Calculated properties

hexagonal Cu5Mg (No. 189) / LDA (remark: doubtful: it includes the strain energy of another functional's geometry) / E_f 0.0 eV atom⁻¹
rhombohedral ordered In0.6Al0.4As (No. 160) / r²SCAN / cell volume per atom 26 A^3/atom
tetragonal Pd5MnSb (No. 123) / MACE-MPA-0 (machine-learned potential) (remark: without LO-TO splitting) / ω_max(Γ) 204 cm-1
orthorhombic Ni3Pd3Fe2 (No. 47), -1% biaxial strain in the (001) plane / PBEsol / length of lattice vector a 3.598 Å / b lattice parameter 3.670 Å / lattice constant c 7.427 Å / density ρ 10.28 g/cm3 / average nearest-neighbor distance 2.543 Å / shortest center-to-vertex distance in the Fe coordination polyhedron 2.529 Å
hexagonal Ga3AuSc3Ge2 (No. 189), on the lattice of Sc3NiGa3Ge2 / MACE-MPA-0 (machine-learned potential) / K0 144 GPa
tetragonal Zn2Pb3S5 (No. 139) / r²SCAN / computed direct gap Eg,dir 0.994 eV
orthorhombic Co3MoW2 (No. 25), -1.2% biaxial strain in the (010) plane / r²SCAN / longest Mo–neighbour distance in the first coordination sphere 2.893 Å / strain perpendicular to the (010) plane 1.761 %
epsilon-Fe2N-type tungsten semicarbide / PBEsol / n(589 nm) 3.295 / n(193 nm) 2.174
NaAg2InCl6 (R3) / PBEsol / lowest q = 0 optical phonon frequency ν_opt (minus sign if imaginary) 39.14 cm-1 / average high-frequency dielectric constant 3.804 / polarization-averaged long-wavelength refractive index 1.950
orthorhombic ordered Cd0.25Zn0.75S0.75Se0.25 (No. 38) / Stillinger-Weber (force field) (remark: without LO-TO splitting) / ω_max(Γ) 449 cm-1
Ga2InPAs2 (P3m1), +1.5% biaxial strain in the (0001) plane / PBEsol / cell volume per atom 24 A^3/atom
LiZnCdGaSe4 (I-4), +0.75% biaxial strain in the (110) plane / r²SCAN / electron band mass 0.17 mₑ
monoclinic WNbGe2Si2 (No. 12) / revTPSS / computed band gap 0.0 eV
tetragonal Ag3Ba2Se2S2 (No. 139) / PET-MAD-S 1.6 (machine-learned potential) / cell volume per atom 25 A^3/atom
orthorhombic cobalt arsenic sulfide (No. 29) / PBEsol / cell volume per atom 14 A^3/atom; vs measured: volume = 14.51 Å³/atom (diffraction)
tetragonal Sn3CdO4 (No. 107) / LDA / electron band mass 0.69 mₑ